DFT results

We ran DFT-PBE on BeTlF3 in Pm-3m, No. 221 and found that its energy of formation is -2.2 eV per atom. We ran DFT-PBE on cubic double perovskite NbCrSr2O6 and found that its calculated least direct gap is 1.04 eV. When Zn3Mn3SiAs2 in Amm2, No. 38 is calculated with DFT-r2SCAN, the largest atomic moment is 4.03 μB, the magnetisation is 0.30 T, the size of the spin polarisation at Fermi level is 32 % and the lead of parallel spins over the best other order is -73 meV per magnetic atom. We ran r2SCAN0 on Be4BO8P in R3, No. 146 and found that its energy of formation is -2.8 eV per atom. We ran DFT-PBE on ZnRhLu2 in Fm-3m, No. 225 and found that its net moment is 0.0 μB per atom. When KBaBiHfO6 in F-43m is calculated with DFT-HSE06, the calculated least direct gap is 3.02 eV. When Na4AgTeO6 in C2/m is calculated with DFT-r2SCAN, the net moment is 0.0 μB per atom. We ran DFT-r2SCAN on Be2YEu2Si4 in Cmmm, No. 65 and found that its energy of formation is -0.6 eV per atom. We ran DFT-r2SCAN on CdScC2O6 in R-3, No. 148 and found that its largest atomic moment is 0.27 μB, its magnetisation is 0.00 T and its lead of parallel spins over the best other order is -37.4 meV per magnetic atom. When NiFeO2(OH)2 in Fdd2 is calculated with DFT-r2SCAN, the largest atomic moment is 3.12 μB, the magnetisation is 0.38 T, the size of the spin polarisation at Fermi level is 98 % and the lead of parallel spins over the best other order is -59.5 meV per magnetic atom. We ran PET-MAD, by classical dynamics on lithium oxide in Fm-3m, No. 225 (element: Li, temperature: 600, vacancies: 2) and found that its log10 of Li's tracer diffusion coefficient (or its upper limit) at 600 K with 2% of its sites empty, in dynamics under a universal potential is -6.56 cm²/s, its log10 of Li's ionic conductivity (or its upper limit) at 600 K with 2% of its sites empty, in dynamics under a universal potential is -1.08 S/cm and its activation energy of Li's diffusion with 2% of its sites empty, in dynamics under a universal potential is 0.27 eV. When palladium(II) fluoride in Pbcn, No. 60 is calculated with DFT-r2SCAN, the volume is 14 Å³ per atom. When PdF2 (P42/mnm) is measured, the volume is 13.87 Å³/atom (diffraction). When iron oxyfluoride in P31m, No. 157 is calculated with r2SCAN+U, the gain of a non-collinear order over the lowest collinear one is 0.0 meV per magnetic atom, the gain of a non-collinear order with the crystal held is 0.0 meV per magnetic atom, the gain of a non-coplanar order over the lowest flat or collinear one is 0.0 meV per magnetic atom, the gain of the lowest order found, collinear or not, over the try's own is 0.0 meV per magnetic atom, the net moment per magnetic atom with spins free to turn is 1.67 μB and the magnetisation with spins free to turn is 0.60 T. We ran DFT-r2SCAN on Co7Fe in R-3m, No. 166 and found that its largest atomic moment is 2.90 μB, its magnetisation is 2.04 T, its size of the spin polarisation at Fermi level is 63 % and its lead of parallel spins over the best other order is 77 meV per magnetic atom. We ran DFT-r2SCAN on MoLiCsP2 in I-4m2, No. 119 and found that its density is 4.06 g/cm³, its energy above competing phases is 167 meV/atom, its cohesive energy is 3.44 eV/atom and its states at Fermi level is 0.45 per eV per atom. When CoKS2 in C2/c, No. 15 is calculated with DFT-r2SCAN, the density is 2.81 g/cm³, the energy above competing phases is 26 meV/atom and the cohesive energy is 3.69 eV/atom.